First-principles data

* C8H5IN4 (space group P-1), at 3 GPa: HSE06+D3(BJ) computed Eg^dir 3.373 eV
* Li2Au2SeS (space group C2/m), +0.5% biaxial strain in the (010) plane: DFT-HSE06 computed Eg^dir 2.478 eV, energy relative to the unstrained structure 0.259 meV/atom, avg. in-plane stress (+ = tension) 0.222 GPa
* Mg2LaTaO6 (space group R-3), under 10 GPa: DD-RSH-CAM computed Eg^dir 7.212 eV, median energy of optical transitions 12.09 eV
* SiO2 (space group I41/amd), -1% uniaxial strain along [100]: DFT-HSE06 computed Eg^dir 7.496 eV [experimental value: unstrained SiO2 (P42/mnm): optical gap 8.75 eV (single crystal, 290 K, optical absorption threshold)]
* C3H20N4Se10 (space group Fmm2): r²SCAN+rVV10 computed Eg^dir 1.397 eV
* Cs5AuO2Te (space group P4/mmm), ε = +1.5% along [001], all other strain components zero: revTPSS computed Eg^dir 1.419 eV
* BaSnO3 (space group R-3): DFT-HSE06 computed Eg^dir 4.903 eV [experimental value: BaSnO3 (Pm-3m): smallest direct gap 3.5 eV (single crystal, onset of direct absorption, approximate, ellipsometry)]
* Ga2Si2O7 (space group C2/m): DFT-HSE06 computed Eg^dir 5.596 eV
* BiInTe3 (space group R3m), same cell size and shape as BiAsTe3: HSE06+D3 computed Eg^dir 1.176 eV
* AgI3 (space group R-3m), at 1.5 GPa: GFN1-xTB (tight binding) computed Eg^dir 0.661 eV
* N (space group Cmcm), under 3 GPa: PBEsol+D3 computed Eg^dir 6.579 eV [experimental value: N2 (Pa-3): optical gap 8.5 eV (film, 6 K, VUV absorption)]
* ordered Sc2Si1.5Ge0.5O7 (space group R-3m): mBJ computed Eg^dir 4.926 eV
* ZrSn2PtSe8 (space group P2/m), under 4 GPa: HSE06+D3 computed Eg^dir 0.886 eV
* MgCdPbHgSe4 (space group I-4): DFT-HSE06 computed Eg^dir 2.307 eV
* Bi2WO6 (space group Aea2), -4.5% biaxial strain in the (001) plane: r²SCANh computed Eg^dir 3.146 eV
* Cd5Be3S7Te (space group Cm), -3% uniaxial strain along [010]: r²SCAN0 computed Eg^dir 3.108 eV
* In3GaP3As (space group Amm2): DFT-HSE06 computed Eg^dir 0.962 eV
* Ba2ZnS3 (space group Pnma), (001) biaxial strain, ε = +1.6%: HISS computed Eg^dir 3.266 eV [experimental value: unstrained Ba2ZnS3 (Pnma): band gap 3.18 eV (powder, optical absorption spectrum)]
* Si7Ge2Sn5 (space group R3m), under 2 GPa: DFT-r2SCAN (remark: doubtful: the gap is so narrow that the bands may be crossed or inverted) computed Eg^dir 0.108 eV
* Xe (space group Im-3m), under 1.5 GPa: rVV10 computed Eg^dir 5.868 eV [experimental value: Xe (solid, Fm-3m) at ambient pressure: band gap 9.3 eV (55 K)]
* In2Al4As5Sb (space group P3m1), under 2 GPa: DFT-r2SCAN computed Eg^dir 0.970 eV
* NaAlS2 (space group R3m), same cell size and shape as AgAlS2: DFT (LDA) computed Eg^dir 2.904 eV
* CTe2 (space group P4_12_12), under 2 GPa: HISS computed Eg^dir 1.144 eV
* Na3SbO4 (space group P-43n): vdW-DF-cx computed Eg^dir 2.456 eV